VCu<sub>2</sub>Ge in I4/mmm / PET-OMat-S (machine-learned potential) / volume: 14 Å³ per atom
C<sub>34</sub>H<sub>28</sub>N<sub>4</sub> in C2/m, pressure: 3 GPa / r2SCAN+D3(BJ)-ATM / volume: 8 Å³ per atom; vs measured: C34H28N4 (C2/m) at ambient pressure: volume 10.25 Å³/atom (296 K, diffraction)
TaMoCr<sub>2</sub>C<sub>2</sub> in Pm / PBEsol / volume: 11 Å³ per atom
Mg<sub>2</sub>Zn<sub>3</sub>STe<sub>4</sub> in R3m / r2SCAN / volume: 29 Å³ per atom
AuAgSn4 in Imma / PET-OMat-S (machine-learned potential) (remark: doubtful: it relaxed to a cell whose proportions differ from the given one's by over 8%) / volume: 26 Å³ per atom
Pb<sub>5</sub>Ge<sub>2</sub>Sn<sub>3</sub> in Imm2, (010) biaxial strain, ε = -1% / PET-MAD-S 1.6 (machine-learned potential) / volume: 35 Å³ per atom
Mn2FeAs in F-43m, +0.5% uniaxial strain along [111] / PBEsol / volume: 11 Å³ per atom
Ag<sub>3</sub>AlGa<sub>2</sub>S<sub>6</sub> in P31m, ordered, space group P31m, 67% unlike pairs / PBEsol / volume: 18 Å³ per atom
SrAg<sub>4</sub> in I4/mmm, (100) biaxial strain, ε = -1.6% / PBEsol / volume: 22 Å³ per atom
Mg<sub>2</sub>CoCuO<sub>6</sub> in R3 / PBEsol (remark: doubtful) / volume: 9 Å³ per atom
C7H6N4S in P-1 / r2SCAN+D3(BJ) / volume: 11 Å³ per atom; vs measured: volume 11.13 Å³/atom (100 K, diffraction)
delafossite CuInO<sub>2</sub> / SevenNet-l3i5+D3(BJ) (machine-learned potential) / volume: 14 Å³ per atom; vs measured: volume 13.60 Å³/atom (diffraction)
PbHgSe2 in P4/mmm / PET-OMat-S (machine-learned potential) / volume: 27 Å³ per atom
Ac<sub>2</sub>Lu<sub>4</sub>O<sub>8</sub>IBr in I4/mmm / r2SCAN / volume: 19 Å³ per atom
MoFeIr<sub>2</sub> in Pmmm / PBEsol (remark: not the ground state) / volume: 14 Å³ per atom
MgZn2SeTe2 in P3m1 / TPSSh / volume: 28 Å³ per atom
NbW<sub>3</sub>SSe<sub>7</sub> in P3m1, pressure: 3 GPa / rev-vdW-DF2 / volume: 19 Å³ per atom
CoCuSn<sub>6</sub> in R-3 / PBEsol / volume: 23 Å³ per atom
Hf<sub>2</sub>Zr<sub>2</sub>CN<sub>3</sub> in P3m1 / MACE-MPA-0 (machine-learned potential) / volume: 12 Å³ per atom
HgMoF<sub>6</sub> in P6<sub>3</sub>/mmc / vdW-DF2 / volume: 19 Å³ per atom
B20 CoGe, (001) biaxial strain, ε = -3.6% / r2SCAN / volume: 12 Å³ per atom
HfZrPt<sub>12</sub>In<sub>2</sub> in I4/mmm / r2SCAN+D3(BJ)-ATM / volume: 16 Å³ per atom
PdSn<sub>4</sub> in Ccce / r2SCAN / volume: 24 Å³ per atom; vs measured: volume 23.55 Å³/atom (diffraction)
HfTiZr4Si4 in P4/m, +2% biaxial strain in the (001) plane / r2SCAN+SOC / volume: 18 Å³ per atom